First-principles data

Formula	Method	Volume [Å³/atom]	measured
roquesite (copper indium sulfide)	PET-OMAD-S (machine-learned potential)	20.8	volume = 21.04 Å³/atom (diffraction)